DFT results

| compound | space group | system | functional | remark | result | lab value |
|---|---|---|---|---|---|---|
| monoclinic Ni3PdPt4Si8 | No. 6 | -1.6% biaxial strain in the (001) plane | DFT-LDA | - | lattice constant a 5.307 Å; lattice constant b 3.400 Å; lattice constant c 11.81 Å; density 10.03 g/cm³; mean distance to the nearest neighbour 2.331 Å; shortest distance from Ni to its first shell of neighbours 2.273 Å | - |
| rhombohedral diiron trioxide | No. 167 | -0.8% biaxial strain in the (0001) plane | GGA-PBEsol | doubtful: the cells may be in different spin or electronic states, so their differences needn't come from the stated change | volume 8 Å³ per atom | unstrained Fe2O3 (R-3c): volume = 10.06 Å³/atom (diffraction) |
| TaNO | C2/m | -1% uniaxial strain along [010] | SevenNet-0 (machine-learned potential) | - | volume 14 Å³ per atom | unstrained TaNO (C2/m): volume = 13.51 Å³/atom (diffraction) |
| MgSiNSb | P3m1 | +1% uniaxial strain along [0001] | revPBE | - | lowest optical phonon at the zone centre (negative if imaginary) 123.1 cm⁻¹ | - |